Computed values

Li₂CdGeO₄ in Pmn2₁; revPBE0; calculated largest eigenvalue gap in the neighborhood of the Fermi level 4.946 eV; calculated gap between the highest occupied and lowest unoccupied levels 4.946 eV
FeOsAl4 in Pmc21; PET-OMat-S (machine-learned potential); arithmetic mean of the Voigt and Reuss shear moduli 74.48 GPa; Young's modulus (Voigt–Reuss–Hill average) 191.2 GPa; largest normal-mode wavenumber at the simulation cell's Brillouin-zone center 431.6 cm⁻¹; ν_VRH 0.283; longitudinal wave speed c_L in a polycrystal 5.862 km s⁻¹; shear sound speed (polycrystalline) 3.223 km s⁻¹
yttrium indium oxide (Y₆In₂O) in Fm3̄m, neutral yttrium monovacancy (V(Y)), 36-atom host supercell, chemical potentials taken from the elemental phases; BEEF-vdW (remark: doubtful: it includes the strain energy of another functional's geometry); formation energy E_f 1.3 eV
Al₃BN₂P₂ in P3m1; PET-MAD-S 1.6 (machine-learned potential); lowest ω_opt(Γ) (< 0 if imaginary) 104.4 cm⁻¹
copper silicide (Cu₄Si) in I4/m, (110) surface plane, slab thickness = 4.0 Å; DFT (r2SCAN); vacuum work function 4.2 eV
WSSe in Pmma, isolated sheet, 1-layer-thick film; rVV10; valence band maximum below the vacuum level 5.5 eV
intermetallic HfAuZn₄(112̄0) in P6/mmm, slab thickness = 6.4 Å; hybrid DFT (HSE06); DOS within ~0.2 eV of E_F 0.343 states/eV per atom
yttrium silver sulfide (YAgS₂) in P3m1, (112̄0) surface plane, slab thickness = 6.0 Å; DFT (r2SCAN); surface energy 0.7 J/m²
lanthanum platinum antimonide (LaPt₃Sb) in I4mm, neutral antimony interstitial (Sbᵢ), 25-atom host supercell, chemical potentials taken from the elemental phases; r2SCAN+SOC (remark: doubtful: it includes the strain energy of another functional's geometry); formation energy E_f 1.3 eV
intermetallic TiNb₂Mo₆ in P3̄1m; SevenNet-0 (machine-learned potential); bulk modulus B 229 GPa
hafnium germanide (HfGe₂) in P6₂22, (0001) surface plane, slab thickness = 11.6 Å; DFT-PBEsol; surface energy 1.8 J/m²
intermetallic IrRhAl₄(010) in C2/m, slab thickness = 3.6 Å; vdW-DF3-opt2; vacuum work function 4.0 eV
SnSi4C3Ge2 in Imm2, sheet, 1 layer; optB88-vdW; DOS within ~0.2 eV of E_F 0.163 states/eV per atom
hafnium vanadium tin sulfide (Hf₂VSnS₈) in P2/m, neutral hafnium monovacancy (v(Hf)), 36-atom host supercell, chemical potentials taken from the elemental phases; rVV10; formation energy E_f 6.6 eV
intermetallic IrPt₈(110) in I4/mmm, slab thickness = 11.7 Å; r2SCAN+SOC; DOS within ~0.2 eV of E_F 1.563 states/eV per atom
titanium germanide (Ti₃Ge) in Cmcm; LDA (VWN); DOS within ~0.2 eV of E_F 0.967 states/eV per atom
Ag₂CdSiS₃Se in Cm, iodine substituting for selenium (I(Se)), 1 out of 4; hybrid DFT (HSE06) (remark: doubtful: it includes the strain energy of another functional's geometry); substitutional energy 2.0 eV
lithium iridium bromide (Li₂IrBr₆) in P3̄1m; SCAN+rVV10; magnetic moment per atom 0.1 μ_B/atom
intermetallic Y₃Pd₃Ag₂ in P6₃/mcm; PET-OMAD-S (machine-learned potential); E_f -0.6 eV atom⁻¹
technetium phosphide (Tc₂P₃) in C2/m, (100) surface plane, slab thickness = 5.1 Å; vdW-DF2; DOS within ~0.2 eV of E_F 0.578 states/eV per atom
Ga5AlP4Sb2 in Cm; PET-MAD-S 1.6 (machine-learned potential); E_f -0.4 eV atom⁻¹
hafnium titanium molybdenum nitride (HfTiMo₂N₂) in Imma; r2SCAN+D3(BJ)-ATM; mean atomic volume 12 A^3/atom
TiNb4Mo5 in P4/mmm, (110) surface, 6.8 Å film; HSEsol (remark: doubtful); DOS within ~0.2 eV of E_F 0.755 states/eV per atom
Pd5Te2 in C2/m; hybrid DFT (HSE06) (remark: doubtful: it includes the strain energy of another functional's geometry); E_f -0.5 eV atom⁻¹
cesium copper selenide (CsCu₅Se₃) in Pmma, (100) surface plane, slab thickness = 14.9 Å; vdW-DF2; calculated band gap E_g 0.0 eV [lab value: bulk CsCu5Se3 (Pmma): band gap = 1.4 eV (optical absorption)]
Ti₄C₃As in P6₃/mmc; DFT (LDA); DOS within ~0.4 eV of E_F 0.364 states/eV per atom
Ti2ZnSn in P4/mmm, neutral Zn vacancy, 32-atom cell, from the pure elements; DFT-PBEsol; formation energy E_f 1.9 eV
intermetallic Ti₂MoMn₃, (110) slab, thickness ~8 Å, Fe replacing the outermost Mn atoms; DFT-PBEsol; vacuum work function 4.6 eV
intermetallic Ti₂AgAl₃ in P3m1, hafnium substituting for titanium (Hf(Ti)) (site 2 of 2), 1 out of 8; SevenNet-0 (machine-learned potential); substitutional energy 0.2 eV
CaMo2Ge2C in P4/mmm; hybrid DFT (HSE06); DOS within ~0.4 eV of E_F 0.297 states/eV per atom
lithium iron titanium oxide (LiFeTi₂O₆) in R3, zinc substituting for lithium (Zn(Li)), 1 out of 4; DFT (r2SCAN) (remark: not the ground state); cell spin magnetic moment 19 μB; max. atomic spin moment m_s 3.996 μB
CaH2O2 in P-3m1, neutral O interstitial, 45-atom cell, from the pure elements; optB88-vdW (remark: doubtful: it includes the strain energy of another functional's geometry); formation energy E_f 0.9 eV